Cs2KLi3Sb2 in R3m, temperature: 300; Boltzmann equation in PET-MAD, on a structure that the potential relaxed and DFT didn't; isotropic average of the lattice thermal conductivity κ_l at 300 K from MLP-based BTE calculations 0.65 W/m-K; maximum directional lattice thermal conductivity κ_lat at T = 300 K (BTE with MLIP force constants) 0.80 W/m-K; phonon thermal conductivity κ_ph in the direction where it is lowest, from the Boltzmann equation with an ML potential at 300 K 0.35 W/m-K; max/min LTC anisotropy at 300 K (MLIP-BTE) 2.28; isotropic average of κ_l at 300 K in the absence of isotopic disorder (MLFF-based Boltzmann transport calculation) 0.69 W/m-K; average phonon linewidth-to-frequency ratio at 300 K from the Boltzmann transport equation with a machine-learned interatomic potential 6.4 %
NbO in Pm-3m; isotropic Eliashberg theory in PBEsol; isotropic Migdal–Eliashberg critical temperature 1.4 K [measured: superconducting temperature 1.25 K (NaCl type with ordered vacancies, broad transition)]
CuLi2O4Ta in C2/c; HSE06 hybrid DFT; computed direct band gap 3.72 eV
CeRh6Si4 in P-6m2; GGA-PBEsol; logarithmic average phonon frequency ω_log 21.7 meV; λ⟨ω²⟩ 101 meV²
Au2Y in I4/mmm; r2SCAN meta-GGA; formation energy per atom -0.9 eV atom⁻¹ [measured: formation enthalpy -253.8 kJ/mol (high-temperature direct synthesis calorimetry)]
Al2C2La in P-3m1; r2SCAN meta-GGA; lowest principal value of ρ_e-ph at 300 K from the r2SCAN functional 17.50 uOhm cm; r2SCAN electrical resistivity anisotropy ratio (max/min) 13.80; phonon-limited resistivity at 77 K from the Ziman formula (r2SCAN) 3.78 uOhm cm; temperature coefficient of resistivity (TCR) due to electron-phonon scattering at 300 K 0.389 % per K; electron transport lifetime τ_tr at 300 K (Drude model, r2SCAN) 9.5 fs; intraband plasma energy at the r2SCAN level 4.50 eV
CaN2 in C2/c; r2SCAN+rVV10, from the optical spectrum; ħω_p (Drude) 5.16 eV
H6Mg2Rh in Fm-3m; r2SCAN+rVV10; highest Γ-point phonon frequency without LO–TO splitting 1823 1/cm; minimum optical vibrational frequency -71 1/cm